First-principles data

Task: estimate the r²SCAN+rVV10 result for AgPO3 in C2221 (no spin).
Answer: shear modulus of elasticity 16 GPa and modulus of elasticity 41.8 GPa

Task: estimate the DFT-PBEsol result for the calcium actinium nitride CaAcN3 in Cm.
Answer: theoretical density 6.50 g/cm3 and DOS at the Fermi level 0.27 per eV per atom

Task: estimate the r²SCAN+rVV10 result for TaNbSe2S4 in P21/m.
Answer: theoretical density 5.91 g/cm3, decomposition energy ΔE_d (compound minus competing phases) 41 meV atom⁻¹, cohesive energy E_c 4.98 eV per atom and DOS at the Fermi level 0.35 per eV per atom

Q: What does DD-r²SCANH with spin-orbit coupling give for BaMgAsH in P3m1?
A: The smallest vertical gap relative to the band gap E_g, both from DD-r2SCANH is 0.43 eV.

Task: estimate the DD-r²SCANH with spin-orbit coupling result for trigonal BiPO4.
Answer: smallest vertical gap relative to the band gap E_g, both from DD-r2SCANH 0.06 eV

Task: estimate the an independent-particle absorption spectrum (r²SCAN, shifted to HSE06's gap) result for In3AlF6 in Pnnm.
Answer: birefringence at a wavelength of 589 nm 5.074 and calculated absorption onset offset E_onset − E_g 0.13 eV

Q: What does DD-r²SCANH with spin-orbit coupling give for SrPb(CO3)2 in Pm?
A: The smallest vertical gap relative to the band gap E_g, both from DD-r2SCANH is 0.19 eV.

Task: estimate the linear response in PBEsol result for NaAcRh4 intermetallic in F-43m.
Answer: λ 3.12

Task: estimate the optB86b-vdW result for P2S in P3121.
Answer: theoretical density 2.23 g/cm3 and decomposition energy ΔE_d (compound minus competing phases) 136 meV atom⁻¹

Task: estimate the r²SCAN+rVV10 result for the silver bismuth telluride AgBiTe2 in R-3m.
Answer: cell volume per atom 29.1 Å3/atom
In experiments on AgBiTe2 (P-3m1), the volume is 29.89 Å³/atom (diffraction).

Q: What does r²SCAN, averaged at 300 K give for ScOI in Pmmn?
A: The ⟨m_h*⟩ is 0.92 m_e.

Q: What does HSE06+D3 give for 3R-MoS2?
A: The heat of formation is -0.97 eV per atom.
As measured, MoS2 (P63/mmc) has a formation enthalpy of -65.8 kcal/mol (298 K, crystalline, fluorine bomb calorimetry).

Task: estimate the r²SCAN+rVV10 result for Cu2CdSiS4 in Pmn21 (remark: without LO-TO splitting).
Answer: top zone-centre optical mode 524 cm-1

Task: estimate the r²SCAN, of the electrons alone, at long wavelengths result for the sodium barium lanthanum chloride NaBaLaCl6 in P3.
Answer: real part of the refractive index 1.790 and birefringence 0.037

Task: estimate the r²SCAN+rVV10 result for Zn2AlAsSe2 in Imm2.
Answer: theoretical density 4.80 g/cm3, decomposition energy ΔE_d (compound minus competing phases) 9 meV atom⁻¹ and cohesive energy E_c 3.34 eV per atom

Q: What does r²SCAN+rVV10 give for the sodium magnesium tungsten oxide Na4MgW3O12 in Cc?
A: The heat of formation is -2.42 eV per atom.

Q: What does DFT-HSE06 give for monoclinic Cu2GeS3 in Cc?
A: The calculated minimum direct energy gap is 1.35 eV, the theoretical density is 4.39 g/cm3 and the decomposition energy ΔE_d (compound minus competing phases) is -27 meV atom⁻¹.
In experiments on Cu2GeS3 (Cc), the band gap is 1.59 eV (exciton photoluminescence) and the density is 4.36 g/cm³.

Q: What does DFT-r2SCAN give for CaCO3 in P21?
A: The high-frequency dielectric constant is 2.68, the lowest optical phonon frequency ω_opt(Γ) is 60 cm-1, the top of the phonon spectrum at Γ with the LO–TO correction applied is 1578 cm-1 and the average frequency ω_avg of the polar lattice vibrations is 99 cm-1.
Measurements on CaCO3 (R-3c) find an electronic permittivity of 2.17 (along c, infrared reflectance).

Task: estimate the rev-vdW-DF2 result for SbAsO4 in P21/m.
Answer: heat of formation -1.34 eV per atom

Task: estimate the r²SCAN+D4 result for the gallium aluminum selenide GaAlSe2 in P-3m1.
Answer: theoretical density 4.23 g/cm3 and decomposition energy ΔE_d (compound minus competing phases) 48 meV atom⁻¹

Task: estimate the DFT-HSE06 result for SrGaAsO in P63mc.
Answer: calculated minimum direct energy gap 2.15 eV

Task: estimate the DFT-PBEsol result for the lithium antimonide Li2Sb in Pmmn.
Answer: theoretical density 3.95 g/cm3 and DOS at the Fermi level 0.14 per eV per atom
Experiment gives Li2Sb (Mg2Ga type, P-62c) a density of 3.79 g/cm³ (directly measured density).

Task: estimate the optB86b-vdW result for the lead bromide PbBr2 in Fm-3m.
Answer: heat of formation -0.88 eV per atom
Experimentally, PbBr2 (PbCl2 type, Pnma) has a formation enthalpy of -66.2 kcal/mol (298 K).

Task: estimate the DFT-r2SCAN result for the copper titanium telluride CuTiTe2 in P3m1.
Answer: magnetic moment per atom 0.25 μB per atom